Computed values

La2ZnIrO6 (space group P21/c)
functional: OFR2
density of states within about 0.4 eV of the Fermi level: 0.491 states/eV per atom
spin polarisation near the Fermi level: -34.01 %
largest spin moment on one atom: 0.555 μB
observed: ordered moment = 0.87 μB (monoclinic double perovskite, for Ir, 1.8 K, neutron powder diffraction)

La6AgAuO12 (space group C2/m)
functional: r²SCAN
volume: 15 Å³ per atom

ZrPd8 (space group I4/mmm)
functional: MS-B86bl
calculated band gap: 0.0 eV

C7H5Br2NO2 (space group P-1), +1.5% uniaxial strain along [001]
functional: LDA
calculated smallest direct gap: 2.720 eV

LiY2RuO6 (space group C2/m), at 20 GPa
functional: HSE06
calculated band gap: 2.0 eV

LaYSbAs (space group R3m)
functional: MS0
volume: 29 Å³ per atom

Pt4Co4Ge (space group I4/mmm)
functional: r²SCAN
elastic constant C13: 184.5 GPa
elastic constant C33: 296.6 GPa
elastic constant C44: 128.4 GPa
largest spin moment on one atom: 1.966 μB
orbital moment of the most magnetic element: 0.078 μB
Poisson's ratio (Hill average): 0.328

GeSeS (space group P4/mbm)
functional: HSE06
lowest optical phonon at the zone centre (negative if imaginary): -108.4 cm⁻¹

Mo2RuNiSi2 (space group P-4m2)
functional: GGA-PBEsol
density of states within about 0.4 eV of the Fermi level: 0.881 states/eV per atom
energy relative to the R3m order: -15.83 meV/atom

WPt6Ga (space group P4/mmm)
functional: HSE06
calculated band gap: 0.0 eV

In3Al2N2P3 (space group R3m)
functional: MACE-MPA-0 (machine-learned potential)
volume: 20 Å³ per atom

Ru3Rh3Al2 (space group Pmmm)
functional: LDA
density of states within about 0.2 eV of the Fermi level: 1.132 states/eV per atom

HfTi5Sn4 (space group P4/m), -0.75% biaxial strain in the (001) plane
functional: LDA
density of states within about 0.2 eV of the Fermi level: 0.985 states/eV per atom

Cd2Zn4S2TeSe3 (space group Cm), +2% uniaxial strain along [001]
functional: HSE06
volume: 25 Å³ per atom

Sn3Ge2SiN8 (space group R3m)
functional: r²SCAN
lattice constant a: 6.063 Å
lattice constant c: 14.82 Å
density: 6.776 g/cm³
mean distance to the nearest neighbour: 1.930 Å

Rb2K2Zn2SiGe (space group Cm), Cm order with 67% unlike pairs
functional: r²SCAN
volume: 33 Å³ per atom